Simulation summary

formula	space group	system	theory	remark	result	observed
Fe2PtPd	Pmmm	-	DFT-r2SCAN	-	DOS within ~0.2 eV of E_F 0.591 states/eV per atom; mean Fermi speed 4.970 10⁵ m/s; near-E_F spin polarization -52.10 %; maximum atom-resolved spin moment 3.183 μ_B	-
PbSi4C5	P3m1, trigonal	-	DFT-r2SCAN	-	computed bandgap energy 0.38 eV	-
BN	P-6m2, hexagonal	biaxial ε_∥ = -1.6%, (0001) plane	DFT (LDA)	-	volume per atom 8.4 Å3/atom	unstrained BN (F-43m): volume 5.91 Å³/atom (diffraction)
InBP2	R3m, rhombohedral	biaxial ε_∥ = -2.4%, (0001) plane	DFT-PBE	-	ε_⊥ (normal to the (0001) plane) 1.181 %	-
tantalum carbide (Ta2C)	Fd-3m, cubic	-	DFT-PBEsol	doubtful: it includes the strain energy of another functional's geometry	formation energy per atom -0.50 eV per atom	Ta2C (P-3m1): formation enthalpy -47.2 kcal/mol (298 K)
LaLuO3	Pnma	+1.5% uniaxial strain along [010]	DFT-PBE	-	longest center-to-vertex distance in the Lu coordination polyhedron 2.261 angstrom; average strain perpendicular to the loading direction -0.393 %	-
scandium indium aluminum nitride (ScInAl2N4)	I-4, tetragonal	-	DFT-PBEsol	-	effective mass of electrons 0.31 m_e	-
Sr2NaSiBr	P4mm, tetragonal	-	DFT (LDA)	doubtful: it includes the strain energy of another functional's geometry	formation energy per atom -0.71 eV per atom	-
SiS2	Pa-3	-	PET-OMat-S+D3(BJ) (machine-learned potential)	-	volume per atom 15.3 Å3/atom	SiS2 (I-42d): volume 21.34 Å³/atom (diffraction)
In2Ag2SSe3	C2, monoclinic	-	DFT (LDA)	-	formation energy per atom -0.39 eV per atom	-
PbTi2SnO6	P4/mmm	at 12 GPa	mBJ	-	computed bandgap energy 1.51 eV	-
Mg2AsI	R3m, rhombohedral	+3% strain along [11-20], no Poisson relaxation	DFT-PBEsol	without LO-TO splitting	ω_max(Γ) 339 cm⁻¹	-
iron nickel boride (Fe3NiB4)	Cm, monoclinic	+0.5% axial strain in the [100] direction	DFT-PBE	-	longest center-to-vertex distance in the Ni coordination polyhedron 2.239 angstrom; average strain perpendicular to the loading direction -0.150 %	-
ZrHf2S5Se	P3m1, trigonal	biaxial ε_∥ = +1.5%, (0001) plane	PBE+D3(BJ)	-	volume per atom 22.6 Å3/atom	-
Nb2AsP	Cm, monoclinic	+2% axial strain in the [001] direction	DFT-PBEsol	-	cell parameter a 11.88 angstrom; lattice constant b 3.357 angstrom; c-axis length 10.33 angstrom; theoretical density 7.370 g/cm^3; avg. NN distance r_NN 2.544 angstrom; d_min(As–first shell) 2.590 angstrom	-
CuZnAlBi2 intermetallic	Pmmm, orthorhombic	-	DFT-PBE	-	volume per atom 23.8 Å3/atom	-
tetragonal WSi2	I4/mmm, tetragonal	biaxial ε_∥ = -2.4%, (001) plane	DFT-PBE	-	DOS within ~0.2 eV of E_F 0.105 states/eV per atom; energy relative to the unstrained structure 26.30 meV per atom; average of the two in-plane principal stresses (tension taken as positive) -13.31 GPa	-
AlB2Sb3	P-6m2	-	DFT-HSE06	-	computed bandgap energy 0.00 eV	-
lead aluminum zirconium oxide (PbAl2ZrO6)	I-42m, tetragonal	-	PBE0	-	computed lowest direct band-gap energy E_dir 4.695 eV	-
ZrSiC2	P63mc	-	DFT-r2SCAN	-	cell parameter a 3.307 angstrom; c-axis length 11.25 angstrom; theoretical density 4.468 g/cm^3; avg. NN distance r_NN 1.974 angstrom; d_min(C–first shell) 1.893 angstrom; longest center-to-vertex distance in the C coordination polyhedron 2.118 angstrom	-
Ge4SSeTe2	Pm, monoclinic	-	rVV10	-	volume per atom 27.1 Å3/atom	-
rutile TiO2	-	(001) in-plane biaxial strain of +1%, no out-of-plane cell relaxation	DFT-r2SCAN	-	avg. NN distance r_NN 1.953 angstrom; d_min(O–first shell) 1.953 angstrom; longest center-to-vertex distance in the O coordination polyhedron 2.005 angstrom	-
CdZn3 intermetallic	Pmm2, orthorhombic	-0.8% axial strain in the [010] direction	DFT-PBE	-	DOS within ~0.2 eV of E_F 0.267 states/eV per atom; mean Fermi speed 11.03 10⁵ m/s; energy relative to the unstrained structure 0.270 meV per atom; uniaxial stress (tension positive) -0.711 GPa	-
Fe3SO6	R3	at 15 GPa	HSEsol	-	magnetization M 0.40 Bohr magnetons per atom	-
orthorhombic NaOH	-	-1.5% axial strain in the [010] direction	DFT-PBE	without LO-TO splitting	ω_max(Γ) 3715 cm⁻¹	-
Al5BAs6	P3m1, trigonal	-	DFT-PBEsol	-	compression modulus 76 GPa	-
tungsten molybdenum sulfide (WMo3S8)	Imm2, orthorhombic	biaxial ε_∥ = +2%, (010) plane	GFN1-xTB (tight binding)	-	computed bandgap energy 1.11 eV	-
15R-ZnS	R3m	-	DFT-r2SCAN	-	volume per atom 19.6 Å3/atom	volume 19.85 Å³/atom (15-layer polytype, diffraction)
CHfSiO6	P1, triclinic	biaxial ε_∥ = +2%, (100) plane	SCAN	-	hole effective mass m_h* harmonically averaged over directions 2.485 m_e	-
indium gallium aluminum oxide (InGaAl2O6)	Cm, monoclinic	-3% axial strain in the [100] direction	DFT-PBEsol	-	volume per atom 10.7 Å3/atom	-
AlIn2AsSb2	Pm, monoclinic	-	DFT-PBE	-	theoretical density 4.983 g/cm^3; avg. NN distance r_NN 2.669 angstrom; cell parameter a 7.779 angstrom; lattice constant b 4.476 angstrom; c-axis length 11.01 angstrom; ∠(a, c) of the conventional cell 90.08 deg	-
yttrium scandium gallium nitride (Y3Sc2GaN6)	P3m1, trigonal	-	DFT-PBEsol	-	hole effective mass m_h* harmonically averaged over directions 0.514 m_e	-